| crystal | space group | case | measured | functional | ΔE<sub>f</sub> [eV per atom] |
|---|---|---|---|---|---|
| monoclinic MgZn<sub>2</sub>Be<sub>2</sub>Te<sub>5</sub> | C2, no. 5 | - | - | r²SCAN+rVV10 | -0.58 |
| monoclinic Zr<sub>25</sub>Pd<sub>3</sub>Ge<sub>12</sub> | C2, no. 5 | NM calculation | - | r2SCAN | -0.78 |
| triclinic magnesium pyroborate | - | - | - | HSE06 | -2.73 |
| hexagonal Sc<sub>4</sub>Mo<sub>12</sub>N<sub>21</sub> | P-62m, no. 189 | - | - | r2SCAN | -0.94 |
| orthorhombic Ti<sub>2</sub>BC | Pmma, no. 51 | - | - | r2SCAN | -0.94 |
| Dy3CdO2(BH4)2Br4F | Pm | - | - | r²SCAN+rVV10 | -1.52 |
| rhombohedral La<sub>6</sub>XeO<sub>12</sub> | R-3, no. 148 | - | - | r²SCAN+rVV10 | -2.84 |
| hexagonal aluminum iodate | P6<sub>3</sub>, no. 173 | - | - | r2SCAN | -0.86 |
| tetragonal Ca<sub>5</sub>Si<sub>3</sub> | I4/mcm, no. 140 | - | formation enthalpy = -442 kJ/mol (give or take 0.036, at 298 K, from vapour pressures by Knudsen effusion) | r2SCAN | -0.56 |
| Pr2Pd2O7 | Fd-3m | - | - | r2SCAN | -2.00 |
| cubic InAl<sub>3</sub>P<sub>4</sub> | P-43m, no. 215 | - | - | r²SCANh | -0.67 |
| MnB3 | R-3m | - | - | r2SCAN | -0.04 |
| Pt7GaO15F | R3 | - | - | B3LYP | -0.63 |
| Ni3O4 | Cmmm | - | - | r²SCAN+U | -1.06 |
| trirutile-type magnesium bismuthate | - | - | - | r²SCAN+rVV10 | -1.45 |
| Zr30BeIn4CBi18 | P31m | - | - | LDA | -0.51 |
| CsLuSc2Zr2N6 | P-3m1 | - | - | r2SCAN | -1.77 |
| tetragonal Na<sub>3</sub>Al<sub>5</sub>Se<sub>8</sub> | P422, no. 89 | - | - | r2SCAN | -1.02 |
| tetragonal Ti<sub>3</sub>Pt<sub>4</sub>Sb<sub>4</sub> | I-42m, no. 121 | - | - | r²SCAN+rVV10 | -0.85 |
| monoclinic PdHf<sub>11</sub>N<sub>16</sub> | P2, no. 3 | - | - | r²SCANh | -1.52 |
| ZrSbPS2 | R3m | - | - | r²SCAN+rVV10 | -1.02 |
| tetragonal Ba<sub>4</sub>GeO | I4mm, no. 107 | - | - | r2SCAN | -1.18 |
| tetragonal Ba<sub>2</sub>La<sub>8</sub>Al<sub>2</sub>O<sub>2</sub>N<sub>3</sub> | P4/mmm, no. 123 | - | - | r2SCAN | -1.25 |
| orthorhombic HfZr<sub>3</sub>Si<sub>5</sub>Se | Cmcm, no. 63 | - | - | r2SCAN | -0.92 |